Calculated properties

SevenNet-0 (machine-learned potential) run on Y3LuSc4In4O2 (Amm2) finished: volume per atom = 22.8 Å³/atom
GGA-PBEsol run on La2BiSbO8 (I-4) finished: volume per atom = 14.4 Å³/atom
GGA-PBEsol run on CaPdCuZn (R3m) finished: volume per atom = 19.0 Å³/atom
r²SCAN run on Hf2MoC2N (Imm2) finished: volume per atom = 11.6 Å³/atom
r²SCAN run on SnGe2Si3C2 (Pm) finished: volume per atom = 17.5 Å³/atom
HSE run on ScAgSe2 (P-3m1) finished: volume per atom = 21.9 Å³/atom
GGA-PBEsol run on La8As2PNS3 (C2/m) finished: volume per atom = 27.0 Å³/atom
PET-OMat-S (machine-learned potential) run on Pb2Sn2Se2STe (Pmm2) finished: volume per atom = 29.5 Å³/atom
GGA-PBEsol run on SrCa3FePtO8 (Amm2) finished: volume per atom = 12.5 Å³/atom
SevenNet-0 (machine-learned potential) run on hexagonal Tb2O3 finished: volume per atom = 14.0 Å³/atom; vs lab value: Tb2O3 (C2/m): volume 14.19 Å³/atom (diffraction)
GGA-PBEsol run on VMo4Ir5 (P4/mmm) finished: volume per atom = 14.3 Å³/atom
GGA-PBEsol run on CeCu2In (Fm-3m) finished: volume per atom = 18.3 Å³/atom; vs lab value: volume 19.57 Å³/atom (diffraction)